{"compound": "orthorhombic Nb3TiO8", "space_group": "Pmmm", "method": "MACE-MPA-0 (machine-learned potential)", "G_Hill [GPa]": 73.04, "Young's modulus E in the Hill approximation [GPa]": 197.1, "isotropic Poisson ratio (VRH)": 0.349, "longitudinal sound speed in the polycrystalline material [km s⁻¹]": 7.729, "speed of sound (shear waves, polycrystal) [km s⁻¹]": 3.719, "Debye temperature from elastic constants [K]": 545.0}
{"compound": "orthorhombic Pb2SnHgTe4", "space_group": "Cmmm", "method": "PET-MAD-S 1.6 (machine-learned potential)", "incompressibility [GPa]": 39}
{"compound": "monoclinic ordered In0.2Ga0.8N", "space_group": "Cm", "system": "1.5 GPa", "method": "DFT-HSE06", "calculated smallest valence-to-conduction band gap at the same k-point [eV]": 2.262, "experiment": "In0.2Ga0.8N (alloy, P63mc): band gap = 2.66 eV (film, 45 nm, band-edge photoluminescence peak)"}
{"compound": "TiSn3SSe7", "space_group": "Pm", "system": "-2.4% biaxial strain in the (001) plane", "method": "r2SCAN+D3(BJ)", "atomic volume [Å³/atom]": 24.3}
{"compound": "body-centered cubic niobium", "system": "under biaxial strain of +1.6% in the (110) plane", "method": "TM", "electronic density of states near the Fermi level (within about 0.2 eV) [states/eV per atom]": 1.551, "⟨vF⟩ [10⁵ m/s]": 5.418, "E(ε) − E(0) [meV atom⁻¹]": 3.803, "avg. in-plane stress (+ = tension) [GPa]": 2.171}
{"compound": "Cd4Mn6TeS3Se6", "space_group": "Pm", "method": "MACE-MPA-0 (machine-learned potential)", "atomic volume [Å³/atom]": 27.3}
{"compound": "Au3InSb2", "space_group": "Cmcm", "system": "-1% uniaxial strain along [100]", "method": "DFT-r2SCAN", "atomic volume [Å³/atom]": 23.3}
{"compound": "cubic BeHg3S4", "space_group": "P-43m", "method": "SCAN", "calculated smallest valence-to-conduction band gap at the same k-point [eV]": 0.864}
{"compound": "tetragonal Cs5AuO2Se", "space_group": "P4/mmm", "method": "evGW0@r2SCAN", "calculated smallest valence-to-conduction band gap at the same k-point [eV]": 2.400}
{"compound": "β-cristobalite SiO2", "space_group": "I-42d", "system": "-2.4% biaxial strain in the (100) plane", "method": "non-SCC DFTB (tight binding)", "atomic volume [Å³/atom]": 13.4, "experiment": "unstrained SiO2 (P3221): volume = 12.55 Å³/atom (diffraction)"}
{"compound": "tetragonal Sr4Li3AgTe4F4", "space_group": "I-42m", "system": "uniaxial [110] strain of -2%", "method": "CAM-B3LYP", "calculated smallest valence-to-conduction band gap at the same k-point [eV]": 6.075}
{"compound": "triclinic Zn5Te2SSe2", "space_group": "P1", "system": "P1 ordering, 50% unlike pairs", "method": "DFT-HSE06", "calculated energy band gap [eV]": 2.21}